formula & symmetry & case & theory & remark & result & experiment \\
\hline
AlKSe$_2$ & R$\bar{3}$m & - & LC-ωPBE & - & computed minimum direct energy gap 7.903 eV & - \\
BeMg3Se4 & I-42m & on the lattice of BeMg3S4 & G0W0+BSE & - & BSE refractive index at 589 nm 2.332 & - \\
monoclinic Cu$_2$SiS$_3$ & - & +3.6% uniaxial strain along [001] & r²SCAN & - & E$_{strain}$ 7.387 meV per atom; σ$_{uniaxial}$ (tensile > 0) 3.789 GPa & - \\
tantalum tetratelluride (TaTe$_4$) & P4/mcc & +0.8% uniaxial strain along [001] & optB88-vdW & - & volume 31.3 A^3/atom & unstrained TaTe4 (P4cc): volume 28.89 Å³/atom (diffraction) \\
Cu$_4$NiPd & P4/mmm & - & HSEsol+SOC & - & volume 11.7 A^3/atom & - \\
InGa5AlP7 & R3m & - & r²SCAN & - & crystal density 3.986 g/cm³; average nearest-neighbor distance 2.370 Å; cell length a 3.902 Å; unit-cell edge length c 67.04 Å; average P-site bond length (4 nearest neighbors) 2.392 Å & - \\
SrRuO3 & I4/mcm & -0.5% biaxial strain in the (110) plane & PET-OMat-S (machine-learned potential) & without LO-TO splitting & highest Γ-point phonon frequency 641 1/cm & - \\
rock-salt SrS & Fm-3m & -0.8% uniaxial strain along [111] & LDA & - & computed band gap 2.27 eV & unstrained SrS (Fm-3m): band gap 4.1 eV \\
WYO$_4$ & Cmmm & - & PBEsol & - & cell length a 6.788 Å; unit-cell parameter b 6.909 Å; unit-cell edge length c 3.285 Å; crystal density 7.259 g/cm³; average nearest-neighbor distance 1.995 Å & - \\
Al$_2$Mg$_2$S$_2$Se$_3$ & P$\bar{3}$m1 & -4.5% uniaxial strain along [1-100] & r²SCAN+D3(BJ) & without LO-TO splitting & highest Γ-point phonon frequency 588 1/cm & - \\
CuAu$_2$Hf & P4/mmm & on the lattice of TaAu2Cu & mBEEF & - & DOS near E$_F$ (about ±0.2 eV) 0.506 states/eV per atom & - \\
Ti$_2$Nb$_2$C$_3$ & R3m & on the lattice of Nb2V2C3 & HSE06 & - & computed band gap 0.00 eV & - \\
Hg$_6$S$_3$Se$_2$Te & P3m1 & - & Stillinger-Weber (force field) & - & bulk modulus K 56 GPa & - \\
Zn$_2$Sc$_6$CO & Fm$\bar{3}$m & - & HSEsol & - & elastic-constant Debye temperature T$_D$ 588.3 K & - \\
cubic VCsF$_3$ & - & - & r²SCAN & - & formation energy from the elements -3.06 eV atom⁻¹ & - \\
HfNbGe2 & R-3m & - & PBEsol & - & DOS near E$_F$ (about ±0.2 eV) 0.554 states/eV per atom; average band velocity magnitude at E$_F$ 4.077 10⁵ m/s; isotropic shear modulus μ (Hill approximation) 57.91 GPa; polycrystalline Young's modulus (Hill) 152.6 GPa; stiffness matrix element C11 216.0 GPa; stiffness matrix element C12 79.78 GPa & - \\